Calculated properties

compound  symmetry  case  method  result  expt.
Er$_{2}$BiTe  No. 166  -  DFT (PBEsol)  mean Fermi velocity 0.316 10⁵ m/s; spin polarisation near the Fermi level -97.25 %; largest spin moment on one atom 2.475 μB  -
Nb6MoSn  Pm-3  -  PET-MAD-S 1.6 (machine-learned potential)  bulk modulus 141 GPa  -
HfMnGe  No. 189  -  HSE06 hybrid DFT  calculated band gap 0.00 eV  -
Ta2Se  P4/nmm  -  HSE12s+SOC  calculated band gap 0.00 eV  band gap = 0 eV (a metal, no gap)
HfPtPdAg  No. 119  -  r2SCAN meta-GGA  formation energy -0.72 eV per atom  -
MgNbGa$_{2}$  No. 123  -  SOGGA  elastic constant C13 91.22 GPa; elastic constant C33 184.7 GPa; elastic constant C44 81.58 GPa; Poisson's ratio (Hill average) 0.274; longitudinal speed of sound in a polycrystal 5.421 km/s; transverse speed of sound in a polycrystal 3.026 km/s  -
bismuth oxytelluride (Bi$_{2}$O$_{2}$Te)  No. 139  -  DFT-LDA  density of states within about 0.2 eV of the Fermi level 0.056 states/eV per atom  -
HfTiN$_{2}$O  No. 107  -0.8% equibiaxial strain in (110)  DFT (PBEsol)  calculated smallest direct gap 1.230 eV  -